First-principles data

When Ga7GeTcSi7O28 [P1] is calculated with DFT-r2SCAN (remark: the magnetic order is undecided), the largest site-resolved magnetic moment is 2.18 μB, the magnetization is 0.09 T and the energy gain of the FM state over the most stable alternative spin configuration is 0.0 meV per magnetic atom.
We ran r2SCAN+U on Mo3K6RbO13 [P-1] and found that its bulk modulus B is 24 GPa.
We ran DFT-r2SCAN on Pd4Fe2Cr (001) [C2/m] (slab: large) and found that its r²SCAN adsorption energy of H is -0.41 eV, its r²SCAN adsorption energy of O is 0.55 eV and its r²SCAN adsorption energy difference ΔE_H* − ΔE_O* is -0.96 eV.
We ran DFT-r2SCAN on Nd2Ir2O7 [Cmc21] and found that its heat of formation is -2.04 eV atom⁻¹.
We ran r2SCAN+rVV10 on Mo2SnO8 [P-31c] and found that its bulk modulus B is 36 GPa.
When rubidium dititanate (Rb2Ti2O5) [P4/nmm] is calculated with DFT-r2SCAN, the heat of formation is -2.81 eV atom⁻¹.
When Ga17As15 (110) [I-43m] is calculated with RPBE (remark: relaxed again to a volume 9% larger than its try's), the RPBE ΔE_ads(*H) is 0.37 eV.
When ZnNiAc [Pnma] is calculated with DFT-r2SCAN, the heat of formation is -0.27 eV atom⁻¹.
We ran r2SCAN+rVV10 on the (11-20) surface of Er2CoSbI2 [P3m1] (no spin) and found that its γ_surf is 0.89 J/m².
When Sc3TiTa4C8 [R-3m] is calculated with DFT-r2SCAN, the atomic volume is 11.4 Å3/atom.
When Ta2TiSr2Cs2O10 [Fmm2] is calculated with DFT-r2SCAN, the net magnetization is 0.00 μB/atom.
We ran r2SCAN+U+rVV10 on vanadium(IV) fluoride (VF4) [C2/c] and found that its modulus of elasticity in shear is 15 GPa and its Young's modulus of elasticity is 36 GPa.
We ran DFT-r2SCAN on SnHf2NaB3 [P-3m1] and found that its net magnetization is 0.00 μB/atom.
We ran DFT-r2SCAN on Re24Ti5 [I-43m] (ISPIN = 1) and found that its atomic volume is 15.2 Å3/atom. Experiment gives Re24Ti5 (I-43m) a volume of 15.28 Å³/atom (diffraction).
When a neutral Sb vacancy in Ir3OsSb3Te2S3 [R3] (Sb-rich) is calculated with r2SCAN+rVV10, the formation energy E_f is 4.84 eV.
We ran DFT-r2SCAN on the (10-13) surface of HgSi2O4 [P3m1] (remark: perhaps lowered by a distortion) and found that its γ_surf is 1.01 J/m².
We ran DFT-r2SCAN on LaSmO2I2 [Pmma] and found that its modulus of elasticity in shear is 17 GPa and its Young's modulus of elasticity is 42 GPa.
We ran DFT-r2SCAN on Ni2Zr3Si3 [Pnma] and found that its average energy of a set of vacancies is 2.00 eV.
When Co6O7(OH)5 [P21/m] is calculated with r2SCAN+U, the heat of formation is -1.15 eV atom⁻¹.
When the (01-18) surface of Sc4P3 [R-3m] is calculated with DFT-r2SCAN, the work function is 3.72 eV.
We ran r2SCAN+rVV10 on the (113) surface of SnTe3 [P4/mmm] and found that its γ_surf is 0.36 J/m².
When V3NiKO9 [P-6c2] is calculated with DFT-PBEsol, the heat of formation is -2.13 eV atom⁻¹.
We ran DFT-r2SCAN on OsRe3ZrY (01-12) [R3m] and found that its γ_surf is 2.64 J/m².
When Bi3Te4 [R-3m] is calculated with r2SCAN+D4, the sliding energy barrier is 3.97 meV Å⁻² and the interlayer slip barrier (harder-to-shear interface if there are two) is 3.97 meV Å⁻².